Formula & Symmetry & System & lab value & Method & Remark & Result \\
\hline
Hg4ZnS5 & R3m & - & - & PET-MAD-S 1.6 (machine-learned potential) & - & lowest optical phonon frequency at Γ (imaginary shown as negative) 19.31 cm^-1 \\
Tl2SnPbI6 & P4/m & - & - & PET-OMAD-S (machine-learned potential) & without LO-TO splitting & maximum zone-center phonon frequency (no LO-TO splitting) 109 cm^-1 \\
HfZr & R-3m & - & - & DFT-LDA & - & E_f 0.04 eV atom⁻¹ \\
ZrBr3 & P63/mcm & under biaxial strain of +0.8% in the (11-20) plane & - & PBE+D3(BJ) & - & elastic strain energy 0.662 meV per atom; half-trace of the in-plane stress tensor (compression negative) 0.408 GPa \\
TiCl4 & P2/c & - & - & PBE+D3(BJ) & doubtful & electron band mass 3.78 m₀ \\
Ba2SrTi3O9 & P4/mmm & +0.5% axial strain in the [001] direction & - & MACE-MPA-0 (machine-learned potential) & - & average volume per atom 12.9 Å³ per atom \\
tetragonal perovskite PbTiO3 & - & under uniaxial strain of +3% in the [110] direction, other dimensions fixed & - & DFT (PBE) & - & mean nearest-neighbour distance 1.999 Å; shortest Ti nearest-neighbour distance 1.737 Å; d_max from Ti to its first coordination shell 1.737 Å \\
CdPSe3 & - & free-standing 2D crystal, in-plane strain: +1%, biaxial & - & HSE06@PBE & - & IP 6.18 eV \\
In6Ga6TeS2Se9 & P31m & - & - & HSE06@PBE & - & calculated band-gap energy 1.24 eV \\
Zn3InScO6 & R3m & at the lattice parameters of Zn3InAlO6 & - & DFT (PBEsol) & - & reciprocal of the direction-averaged inverse hole effective mass 1.232 m₀ \\
TaNbP2 & Imm2 & biaxially strained by +1.6% in the (001) plane, cell otherwise fixed & - & DFT (PBEsol) & - & calculated band-gap energy 0.00 eV \\
Zr2VWSe8 & - & free-standing 2D crystal & - & r2SCAN meta-GGA & not the ground state; doubtful & magnetic moment per atom 0.18 μB/atom \\
calcite-type GaBO3 & - & - & - & r2SCAN meta-GGA & without LO-TO splitting & maximum zone-center phonon frequency (no LO-TO splitting) 1237 cm^-1 \\
3C-SiC & F-43m & biaxially strained by +1% in the (111) plane, cell otherwise fixed & unstrained SiC (3C (zinc blende), F-43m): highest zone-centre phonon 797.5 cm⁻¹ (292 K, FTIR reflectance) & DFT (PBEsol) & without LO-TO splitting & maximum zone-center phonon frequency (no LO-TO splitting) 777 cm^-1 \\
Hf4ZrN5 & R-3m & at 3 GPa & - & DFT (PBEsol) & - & DOS near EF (about ±0.2 eV) 0.298 states/eV per atom \\
VTe2 & - & free-standing 2D crystal & - & WC & doubtful & DOS near EF (about ±0.2 eV) 0.690 states/eV per atom; maximum local spin moment 0.510 μB \\
HfZr3O8 & P-4m2 & under biaxial strain of +1.5% in the (001) plane & - & DFT (PBEsol) & - & unit-cell parameter a 3.633 Å; unit-cell parameter c 10.28 Å; calculated density 7.099 g cm⁻³; mean nearest-neighbour distance 2.086 Å; shortest O nearest-neighbour distance 2.082 Å; d_max from O to its first coordination shell 2.088 Å \\
VSnSe4 & P3m1 & under biaxial strain of -3% in the (0001) plane & - & r²SCAN+rVV10 & - & DOS near EF (about ±0.2 eV) 0.368 states/eV per atom; near-EF spin polarization 68.66 %; maximum local spin moment 1.408 μB \\
GaAlP2 & P3m1 & - & - & DFT (PBE) & - & G_VRH 48.41 GPa; Young's modulus (Voigt–Reuss–Hill average) 120.5 GPa; C11 149.9 GPa; C12 49.46 GPa; C13 34.40 GPa \\
Lu4CoSn8 & Pmm2 & under biaxial strain of +1% in the (001) plane & - & r2SCAN meta-GGA & - & d_max from Sn to its first coordination shell 3.705 Å; out-of-plane strain normal to (001) -0.977 % \\
ZnHgBr4 & - & sheet, +2.4% biaxial strain in its plane & - & DFT-LDA & - & calculated band-gap energy 1.92 eV \\
Na2FeCr3O8 & C2/m & - & - & r2SCAN meta-GGA & - & magnetic moment per atom 0.86 μB/atom \\
Sn4S2SeTe & C2/m & under biaxial strain of +0.5% in the (100) plane & - & DFT (PBEsol) & - & average volume per atom 26.0 Å³ per atom \\
Sr3AsCl3 & Pm-3m & at the lattice parameters of Sr3PCl3 & - & DFT (PBEsol) & - & static dielectric constant 10.0 \\
Sn7Ge3Si6 & Pm & under biaxial strain of -1.5% in the (010) plane & - & r2SCAN meta-GGA & - & unit-cell parameter a 7.224 Å; b lattice parameter 4.229 Å; unit-cell parameter c 13.74 Å; calculated density 4.817 g cm⁻³; mean nearest-neighbour distance 2.512 Å; shortest Ge nearest-neighbour distance 2.452 Å \\
HfWC2 & R-3m & +2% axial strain in the [1-100] direction & - & MACE-MPA-0 (machine-learned potential) & - & average volume per atom 11.3 Å³ per atom \\
GaAl3N4 & P3m1 & - & - & DFT-LDA & - & average volume per atom 10.4 Å³ per atom \\
RuCo3Si4 & R3 & -2% biaxial strain in the (0001) plane & - & DFT (PBE) & - & unit-cell parameter a 6.254 Å; unit-cell parameter c 8.000 Å; calculated density 7.173 g cm⁻³; mean nearest-neighbour distance 2.312 Å; shortest Co nearest-neighbour distance 2.303 Å; d_max from Co to its first coordination shell 2.858 Å \\
1T-PtSe2 & P-3m1 & at 2 GPa & - & PBE+D3(BJ) & without LO-TO splitting & maximum zone-center phonon frequency (no LO-TO splitting) 219 cm^-1 \\
Y3Ga2N5 & C2/m & - & - & DFT (PBEsol) & - & average volume per atom 12.9 Å³ per atom \\
Sc3GaN4 & R-3m & at the lattice parameters of Sc3InN4 & - & DFT (PBEsol) & - & C33 363.4 GPa; C44 65.56 GPa \\
BaCdSn2 & Amm2 & - & - & DFT (PBE) & - & DOS near EF (about ±0.2 eV) 0.441 states/eV per atom; average Fermi velocity 6.024 10⁵ m/s \\